Calculations on C substituting for N (next to 1 Hf and 5 Ti) in HfTi4N5 (C2/m) (1 in 15) with PBE yield a N(E) within ~0.4 eV of EF of 0.375 states/eV per atom.
Calculations on cubic aluminum gallium phosphide (Al3GaP4) (P-43m) with PBEsol+D3 yield a calculated energy band gap of 1.49 eV.
With HSE06@PBE, we obtain for a (100) slab of orthorhombic magnesium zinc fluoride (MgZnF4) (Cmmm) (thickness t = 13.4 Å) an ionization potential (IP) of 10.85 eV.
Calculations on hexagonal intermetallic SrCaMg4 (P63mc) with PBE (remark: doubtful: it includes the strain energy of another functional's geometry) yield a formation energy of -0.13 eV/atom.
Calculations on a (110) slab of cubic intermetallic AgPb (Pm-3m) (thickness t = 7.8 Å) with r2SCAN yield a N(E) within ~0.2 eV of EF of 0.483 states/eV per atom.
Calculations on orthorhombic yttrium scandium boride (YScB4) (Pmmm) with r2SCAN yield a N(E) within ~0.4 eV of EF of 0.284 states/eV per atom and an excess enthalpy over a mechanical mixture of P6/mmm YB2 and P6/mmm ScB2 of 28.62 meV per atom.
With PBE, we obtain for rhombohedral Pb2SSe (R-3m) (remark: doubtful: it includes the strain energy of another functional's geometry) a formation energy of -0.61 eV/atom.
Calculations on monoclinic indium aluminum gallium nitride (In2AlGa3N6) (Cm) with PET-OMAD-S (machine-learned potential) yield a polycrystalline longitudinal sound velocity of 6.655 km/s, an isotropic aggregate VS of 3.630 km/s and a Debye temperature from elastic constants of 519.5 K.
With optB88-vdW, we obtain for neutral Li at an interstitial site in tetragonal barium strontium titanium oxide (BaSrTi2O6) (P4mm) (vs. pure elements, 30 atoms/cell) (remark: doubtful: it includes the strain energy of another functional's geometry) a ΔEf of 0.73 eV.
Calculations on monoclinic tantalum molybdenum sulfide (TaMoS4) (Pm) with LDA (remark: doubtful: it includes the strain energy of another functional's geometry) yield a formation energy of -1.16 eV/atom.
Calculations on the (11-20) surface of Mg2Cl3Br (P-6m2) (10.8 Å film) with PBEsol yield a calculated Eg^dir of 3.010 eV.
Calculations on rhombohedral sodium indium selenide (NaInSe2) (R-3m) with PBEsol yield a calculated maximum gap around the Fermi energy of 1.069 eV and a calculated HOMO-LUMO gap of 1.069 eV.
Experiment gives Ca3NP (Pm-3m) a = 4.73 Å (diffraction). Calculations on cubic antiperovskite Ca3NP with PBEsol yield a lattice parameter a of 4.673 Å, a theoretical density of 2.689 g/cm^3, an average nearest-neighbor distance of 2.530 Å and an average distance d_avg from P to the 12 nearest atoms of 3.304 Å.
With PBEsol, we obtain for BaSrZrTiO6 (Pmm2) a mean clamped-ion dielectric constant of 5.538 and an orientationally averaged refractive index in the long-wavelength limit of 2.353.
When PdGe (Pnma) is measured, the volume is 15.75 Å³/atom (diffraction). With CHGNet 0.3.0 (machine-learned potential), we obtain for MnP-type PdGe a mean atomic volume of 16.7 Å^3/atom.
Calculations on monoclinic PbGeSi (C2) with MS2 yield a N(E) within ~0.4 eV of EF of 0.293 states/eV per atom.